At the PET-OMAD-S (machine-learned potential) level, tetragonal Ba2TeH2 (I4/mmm, tetragonal) shows a shear modulus (Hill average) of 22.08 GPa, a Young's modulus (Hill average) of 53.88 GPa, an elastic constant C11 of 98.71 GPa, an elastic constant C12 of -1.21 GPa, an elastic constant C13 of 8.10 GPa and an elastic constant C33 of 64.32 GPa.
At the PBEsol level, a (110) surface slab of Pd8In (about 12 Å thick ({100} on the underlying cubic axes), with Pt for the outermost Pd) shows a mean distance to the nearest neighbour of 2.748 Å, a height between the outermost atoms of 9.827 Å and a distance from a replaced site to the nearest atom of the rest of the film of 2.743 Å.
At the PBEsol level, a trigonal BaScIrO6(11-20) slab (P312, trigonal) (10.6 Å film) shows an ionization potential of 5.72 eV.
At the r2SCAN level, a monoclinic MgZnSi2O6(110) slab (C2/c, monoclinic) (12.9 Å film) shows an electron affinity of 3.26 eV.
According to PBEsol, Al substituting for Co (6-fold site) in Ti4Co7Ge6 (Im-3m) (1 in 14) has a substitution energy of 2.87 eV.
At the PET-OMat-S (machine-learned potential) level, tetragonal V5MoMn4 (P4/mmm, tetragonal) (remark: without LO-TO splitting) shows a highest zone-center phonon frequency of 361 cm⁻¹.
At the LDA level, orthorhombic TiVO4 (Pmma, orthorhombic) shows a net magnetic moment of 0.16 μB per atom.
According to HSE06, I substituting for Se (3-fold site) in Sr2GeSe4 (Ama2) (1 in 16) has a calculated widest gap near the Fermi level of 1.276 eV, a calculated gap between filled and empty levels of 0.843 eV, a net spin moment of the cell of 1 μB and a largest spin moment on one atom of 0.228 μB. When undoped Sr2GeSe4 (Ama2) is measured, the band gap is 2.0 eV (optical).
According to TM, Ag3Br3Cl2 (Cm) (remark: doubtful: it includes the strain energy of another functional's geometry) has an energy of mixing from Ag3Cl5 and Ag3Br5 in the C2/m structure of 2.604 meV/atom.
At the SG4 level, monoclinic CaYS2 (C2/m, monoclinic) shows a calculated band gap of 0.00 eV.
At the PBEsol level, monoclinic La3Pt4Ge2 (C2/m, monoclinic) shows a lowest optical phonon at the zone centre (negative if imaginary) of 45.11 cm⁻¹.
According to HSE06, a tetragonal Mg5Ag4Cu(101) slab (P4/mmm, tetragonal) (12.6 Å film) (remark: doubtful: it includes the strain energy of another functional's geometry) has a surface energy of 1.06 J/m².
According to r2SCAN, tetragonal Fe5Ir4 (I4/mmm, tetragonal) has a volume of 13.3 Å³ per atom.
At the r2SCAN+D3(BJ)-ATM level, a neutral V-on-Hf antisite in HfV2Ga4 (I4/mmm) (28-atom cell, from the pure elements) (remark: doubtful: it includes the strain energy of another functional's geometry) shows a formation energy of 1.35 eV.
At the r2SCAN level, a cubic VCr2Mn(110) slab (F-43m, cubic) (4.0 Å film) (remark: doubtful: the cells may be in different spin or electronic states, so their differences needn't come from the stated change) shows a surface energy of 2.38 J/m².
At the r2SCAN level, a cubic HfPtCuIn(110) slab (F-43m, cubic) (6.8 Å film) (remark: doubtful) shows a density of states within about 0.2 eV of the Fermi level of 0.611 states/eV per atom.
At the LDA level, a (010) film of MgZrNi2 (about 10 Å thick (on the ordered crystal's own axes), with Zn for the outermost Mg) shows a density of states within about 0.2 eV of the Fermi level of 0.787 states/eV per atom.
At the HSE06 level, Sc substituting for Ta (site 1 of 3) in Ta3Nb5C4 (P3m1) (1 in 12) (remark: doubtful: it includes the strain energy of another functional's geometry) shows a substitution energy of 0.72 eV.
According to PET-OMAD-S (machine-learned potential), tetragonal HfZrTi2Cu4Si8 (I4mm, tetragonal) has a transverse speed of sound in a polycrystal of 3.611 km/s and an elastic Debye temperature of 493.1 K.
At the HSEsol level, monoclinic ZnHgSe2 (Cm, monoclinic) shows a calculated band gap of 0.81 eV.
According to GFN1-xTB (tight binding), SnSi3 (P-4m2) has a volume of 24.3 Å³ per atom.
At the PET-OMat-S (machine-learned potential) level, Ta9V3Nb2 (P1) shows a bulk modulus of 180 GPa.
According to HSE06, a tetragonal Co3Ni(100) slab (I4/mmm, tetragonal) (7.0 Å film) (remark: doubtful: it includes the strain energy of another functional's geometry) has a surface energy of 1.88 J/m².
According to HSE06, hexagonal Ti3PtC2 (P63/mmc, hexagonal) has a density of states within about 0.4 eV of the Fermi level of 0.396 states/eV per atom.
According to rVV10, Te2Se (P63mc) has a volume of 31.4 Å³ per atom.
According to LDA, P-site Si (Si_{P}) in orthorhombic NaHgPO4 (Cmcm, orthorhombic) (1 in 4) has a net spin moment of the cell of 0.996 μB and a largest spin moment on one atom of 0.234 μB.
According to PBEsol, a tetragonal MnAg3S4(100) slab (I-42m, tetragonal) (11.2 Å film) has a surface energy of 0.42 J/m².
According to HSE06, a monoclinic Cs2BeO2(010) slab (C2/m, monoclinic) (5.9 Å film) has a calculated band gap of 2.74 eV.
At the PBEsol level, tetragonal HoRu2Si2 (I4/mmm, tetragonal) shows a largest spin moment on one atom of 3.685 μB. Experimentally, it has an ordered moment of 9.25 μB (for Ho).
At the r2SCAN level, La6Ni6Au6Sn11Sb (Cmm2) shows a lattice constant a of 6.465 Å, a lattice constant b of 19.47 Å and a lattice constant c of 10.48 Å.
According to HSE06, TiPd4Al3 (R-3m) has a density of states within about 0.4 eV of the Fermi level of 0.367 states/eV per atom.
At the HSE06 level, a trigonal Co3PtNi2(11-20) slab (P3m1, trigonal) (5.1 Å film) (remark: doubtful: the run may have ended in a false, metastable or unconverged electronic or spin state) shows a density of states within about 0.2 eV of the Fermi level of 0.224 states/eV per atom and a spin polarisation near the Fermi level of 19.36 %.